AgAlSeSO₈ (Cm, No. 8) / MACE-MPA-0 (machine-learned potential) / V/N 14.0 Å³ per atom
TiTaNi₂Al₂Si₂ (Pmm2, No. 25) / HSE12 / incompressibility 147 GPa
CaRh₂P₂ (I4/mmm, No. 139) / DFT-PBEsol / D(E) averaged from about 0.4 eV below to about 0.4 eV above EF 0.514 states/eV per atom
Ti₄SnBiN₂ (P6̄m2, No. 187) / DFT (r2SCAN) / lattice constant a 3.235 angstrom / lattice parameter c 13.23 angstrom
Mg₆TiO₈ (Fm3̄m, No. 225), Na(Mg), site fraction 1/24 / r2SCAN+rVV10 / computed widest gap in the density of states around EF 4.028 eV / computed energy gap between occupied and unoccupied states 0.000 eV
Ga₂SiSe (I4̄2d, No. 122), (110) surface plane, thickness t = 4.0 Å / DFT (LDA) (remark: doubtful: it includes the strain energy of another functional's geometry) / surface energy 0.64 J/m^2
CaZnIn₅ (P4/mmm, No. 123), Y(Ca), site fraction 1/4 / HISS / D(E) averaged from about 0.4 eV below to about 0.4 eV above EF 0.327 states/eV per atom
WMoS₂Te₂ (P2/m, No. 10), 2D slab, layer count 2 / SCAN+rVV10 / conduction band minimum below the vacuum level 4.90 eV
Sc₄IrCu₂In (R3̄m, No. 166), neutral Vac(Ir), pure-element reservoirs, 32-atom supercell / DFT (r2SCAN) / ΔEf 3.27 eV
SrLaSi₄ (I4̄m2, No. 119), (100) surface plane, thickness t = 6.6 Å / HISS+SOC / D(E) averaged from about 0.2 eV below to about 0.2 eV above EF 0.318 states/eV per atom
L12 Ni3Fe (Pm-3m), (311) surface, 6.3 Å film / EAM (force field) / surface energy 2.05 J/m^2
Zr3TiN4 (I4/mmm) / MS1 / D(E) averaged from about 0.4 eV below to about 0.4 eV above EF 0.391 states/eV per atom
Hf₆Al₂N (Fm3̄m, No. 225) / DFT-PBEsol (remark: without LO-TO splitting) / highest phonon wavenumber at q = 0 (without LO–TO splitting) 522 cm^-1
AlPt₂₇Pd₄ (Pm3̄m, No. 221) / DFT (r2SCAN) / lattice constant a 7.856 angstrom
Sc₂Co₃Pt (R3̄m, No. 166) / DFT (LDA) / D(E) averaged from about 0.4 eV below to about 0.4 eV above EF 1.141 states/eV per atom / spin polarization around the Fermi energy -24.64 % / max. atomic spin moment ms 0.729 μB
Hf₂Ta₃VC₆ (C2/m, No. 12), (100) surface plane, thickness t = 4.7 Å / r2SCAN+SOC / D(E) averaged from about 0.2 eV below to about 0.2 eV above EF 0.568 states/eV per atom
La₂BiS (R3̄m, No. 166), (112̄0) surface plane, thickness t = 10.9 Å / SOGGA / workfunction 3.05 eV
Ge₂HfTiO₆ (R3m, No. 160), (112̄0) surface plane, thickness t = 5.6 Å / DFT-PBEsol / ionization potential (IP) 5.97 eV
Pt₃Al₂ (P6₃/mmc, No. 194), (0001) surface plane, thickness t = 19.4 Å / DFT (r2SCAN) / workfunction 4.80 eV
Ga₄SnSb₂Te (Fmm2, No. 42) / hybrid DFT (HSE06) / computed VBM–CBM gap 0.42 eV
Sc₅SiSeS₄ (C2/m, No. 12) / MACE-MPA-0 (machine-learned potential) / incompressibility 69 GPa
Zr₆C₅ (C2/m, No. 12), N(C) (site 1 of 3), site fraction 1/15 / hybrid DFT (HSE06) / D(E) averaged from about 0.4 eV below to about 0.4 eV above EF 0.223 states/eV per atom
MgMnAu₂ (P4/mmm, No. 123), (110) surface plane, thickness t = 11.3 Å / DFT-PBEsol / surface energy 1.14 J/m^2
In₄PAsSb₂ (Amm2, No. 38) / DFT (r2SCAN) / V/N 31.0 Å³ per atom
Be₂Re, slab model of the (101̄0) surface, roughly 11 Å in thickness, outermost Be sites occupied by Hf / DFT (LDA) / D(E) averaged from about 0.2 eV below to about 0.2 eV above EF 0.498 states/eV per atom
CsAgTeCl₆ (P312, No. 149), (112̄0) surface plane, thickness t = 10.4 Å / HISS / conduction band minimum below the vacuum level 4.23 eV
PdCuSn (I4/mmm), (001) surface, 6.8 Å film / optB86b-vdW (remark: doubtful) / D(E) averaged from about 0.2 eV below to about 0.2 eV above EF 0.482 states/eV per atom
ScHfCoZn (P4mm), (110) surface, 6.7 Å film / r2SCAN+rVV10 / total magnetic moment per atom 0.01 Bohr magnetons per atom
Na₂Li₂ZrO₄ (C2/m, No. 12), neutral Liᵢ, 27-site supercell / DFT-PBEsol / max. atomic spin moment ms 0.021 μB
La₂Pd₂Pb (P4/mbm, No. 127), Al(Pb), site fraction 1/6 / DFT-PBEsol / ΔE_sub 0.40 eV
Pt2AuCu (P63/mmc), (11-20) surface, 6.9 Å film / PET-MAD-S 1.6 (machine-learned potential) / surface energy 1.82 J/m^2
KIn₂F₇ (Cmmm, No. 65) / DFT (r2SCAN) / V/N 15.1 Å³ per atom; vs lab value: KIn2F7 (P21/m): volume 14.44 Å³/atom (diffraction)